## Li3SbO4 (space group P2/c)
HSE06 results
volume per atom: 9.4 Å3/atom
observed: volume 9.49 Å³/atom (293 K, diffraction)